Calculated properties

crystal  space group  case  theory  remark  result  measured
Se2SnZn  P-4m2  -  r2SCAN  -  ΔH_f -0.40 eV atom⁻¹  -
BGaPSb  P3m1  +2% biaxial strain in the (0001) plane  B3PW91  -  calculated band gap 1.69 eV  -
rock-salt hafnium carbide  Fm-3m  -  PBEsol  without LO-TO splitting  highest Γ-point phonon frequency 452 cm-1  -
CSi2  I-4m2  -  GFN1-xTB (tight binding)  -  V/N 14.3 Å³/atom  -
ilmenite-type zinc metatitanate  -  -  PBEsol  -  ΔH_f -2.49 eV atom⁻¹  formation enthalpy -309.1 kcal/mol (298 K)
HfN2Ta  P-6m2  -  r2SCAN  doubtful  mean Fermi velocity ⟨v_F⟩ 4.979 10⁵ m/s  -
Si2CSn  Fmm2  -1% uniaxial strain along [001]  LAK  -  V/N 19.0 Å³/atom  -
CN2Nb2Ti  I4/mmm  -  r2SCAN  -  ρ_0λ along c 52.55 10⁻¹⁶ Ω m²  -
Co2ZrSi2  I4/mmm  -  PBEsol  without LO-TO splitting  highest Γ-point phonon frequency 514 cm-1  -
antifluorite Li2Se  Fm-3m  +1% biaxial strain in the (001) plane  SevenNet-0 (machine-learned potential)  -  elastic strain energy 0.780 meV/atom; average in-plane stress (σ_xx + σ_yy)/2 (tensile > 0) 0.666 GPa  -
AuCu3-type In3Y  Pm-3m  -0.5% biaxial strain in the (001) plane  PET-OMat-S (machine-learned potential)  -  lowest ω_opt(Γ) (< 0 if imaginary) 86.10 cm-1  -
C2NbSi  P-4m2  -  AM05  doubtful: it includes the strain energy of another functional's geometry  ΔH_f 0.26 eV atom⁻¹  -
Pt5AlP  P4/mmm  -  optB88-vdW  -  V/N 15.5 Å³/atom  -
wurtzite silicon carbide  -  -  GFN1-xTB (tight binding)  -  V/N 11.3 Å³/atom  volume 10.34 Å³/atom (diffraction)
TeO3 (tellurium trioxide)  R-3c  -  r2SCAN  -  V/N 11.5 Å³/atom  volume 11.27 Å³/atom (diffraction)
AlSb  F-43m  +1.5% biaxial strain in the (110) plane  PBE  -  elastic strain energy 4.303 meV/atom; average in-plane stress (σ_xx + σ_yy)/2 (tensile > 0) 1.513 GPa  -